Calculated properties

alpha-KTe, 0.5 GPa / PBEsol (remark: doubtful: differences from other cells or methods may come from unequal k-meshes, smearings or other settings) / cell volume per atom 39 Å³/atom; vs measured: KTe (P-62m) at ambient pressure: volume = 43.66 Å³/atom (diffraction)
AgGaS2 (P3m1) / HSE06 / theoretical density 5.288 g cm⁻³ / average nearest-neighbour interatomic distance 2.446 Å / unit cell dimension a 3.575 Å / c-axis length 6.856 Å / average distance from the Ga site to its 6 nearest neighbors 2.465 Å; vs measured: AgGaS2 (chalcopyrite, I-42d): density = 4.72 g/cm³ (X-ray)
Y3Co2In3 (P-62m) / PBEsol / theoretical density 7.174 g cm⁻³ / average nearest-neighbour interatomic distance 2.825 Å / average distance from the Co site to its 9 nearest neighbors 2.841 Å
Cs-I / r²SCAN / incompressibility 2 GPa; vs measured: bulk modulus = 2 GPa (300 K)
Ti2MoNi (Fm-3m) / AM05 (remark: doubtful: it includes the strain energy of another functional's geometry) / formation enthalpy -0.3 eV atom⁻¹
Nb3Mn5Co3Zn (P3m1) / PBEsol / density of states within about 0.4 eV of the Fermi energy 1.172 states/eV per atom / spin polarisation near the Fermi level -3.37 % / Hill shear modulus 100.1 GPa / VRH Young's modulus 264.3 GPa / elastic stiffness c11 395.1 GPa / elastic stiffness c12 171.6 GPa
PdSiTe (Pca21), +3% biaxial strain in the (100) plane, other dimensions held / r²SCAN / E(ε) − E(0) 24.19 meV atom⁻¹ / average of the two in-plane principal stresses (tension taken as positive) 5.752 GPa
Ba2UPbO6 (Fm-3m) / PBEsol / harmonic mean of the directional hole effective masses 1.988 m_e
ZrTiC2 (P-3m1) / PET-OMat-S (machine-learned potential) (remark: without LO-TO splitting) / ω_max(Γ) 680 cm-1
RbPbAs (P63mc) / PBEsol / harmonic mean of the directional hole effective masses 0.387 m_e / Hill shear modulus 12.72 GPa / VRH Young's modulus 32.13 GPa / elastic stiffness c11 43.30 GPa / elastic stiffness c12 16.61 GPa
SnPtS4 (C2/m) / RPA@r²SCAN / formation enthalpy -0.6 eV atom⁻¹
TiCuFeAl (F-43m) / r²SCAN / elastic stiffness c44 112.5 GPa / Poisson's ratio (Voigt–Reuss–Hill average) 0.311 / longitudinal sound velocity v_l (polycrystalline) 6.573 km/s / v_t (polycrystal) 3.444 km/s / elastic-constant Debye temperature T_D 491.4 K